Computed values

ZrI2Cl (space group Pmmn, #59) was studied in r²SCAN+rVV10, where its theoretical band gap equals 0.21 eV. Within r2SCAN, AgNa2SbS4 (space group I-4, #82) is found to have a net magnetic moment of 0.00 μB per atom. SrZrO3 (space group Imma) was studied in HSE06, where its theoretical band gap equals 5.16 eV. Bi2HgNa2Rb2 (space group R-3m, #166) was studied in PBE, where its density equals 4.51 g/cm³, its energy above competing phases equals 38 meV/atom and its cohesive energy equals 1.59 eV/atom. ZrYNS2 (space group Fddd, #70) was studied in r2SCAN, where its volume equals 20.6 Å³ per atom. ZnIn2S4 (zinc indium sulfide) (space group Cm, #8) was studied in PBE, where its density equals 4.25 g/cm³, its energy above competing phases equals 65 meV/atom and its cohesive energy equals 3.14 eV/atom. In the lab, ZnIn2S4 ((III)a layered polytype, R3m) shows a density of 4.38 g/cm³. Within r2SCAN, FeMoP (space group Pnma, #62) is found to have a formation energy of -0.46 eV per atom. Within r²SCAN+U fit to orders, Mn7O8 (space group Fm-3m, #225) (transition: Curie) is found to have a Curie-Weiss temperature by the fit to orders of -329 K. Within r2SCAN, OsRhLi4O6 (space group C2/m, #12) is found to have a net magnetic moment of 0.00 μB per atom. Within vdW-DF-cx, Al2O2ClF (space group P21/m) is found to have a formation energy of -2.93 eV per atom. AgAlSe2O8 (space group C2/m, #12) was studied in r2SCAN, where its formation energy equals -1.17 eV per atom. Within r²SCAN+U, orthorhombic yttrium manganite (space group Pnma, #62) is found to have a largest atomic moment of 3.35 μB, a magnetisation of 0.82 T and a lead of parallel spins over the best other order of 3 meV per magnetic atom. Experimentally, it has an ordered moment of 3.89 μB (for Mn, the amplitude of a sinusoidal modulation, at 1.7 K, by neutron diffraction, on a polycrystal). Experimentally, YMnO3 (hexagonal, P63cm) has a saturation moment per atom of 0.04 μB (in a saturating field, average per Mn over oxygen-deficient strained film on Al2O3 with coexisting ferromagnetic and antiferromagnetic regions, SQUID magnetometry). Within r2SCAN, ScMgCsF6 (space group F-43m, #216) is found to have a theoretical band gap of 6.92 eV. Within PBE, matlockite-type terbium oxychloride (remark: 4f moments left out) is found to have a net magnetic moment of 0.00 μB per atom. Mg3SiS4Br2 (space group I41/amd, #141) was studied in r2SCAN, where its density equals 3.09 g/cm³, its energy above competing phases equals 106 meV/atom and its cohesive energy equals 3.77 eV/atom. SiBO3F (space group R3, #146) was studied in r2SCAN, where its density equals 1.05 g/cm³, its energy above competing phases equals 33 meV/atom and its cohesive energy equals 6.25 eV/atom.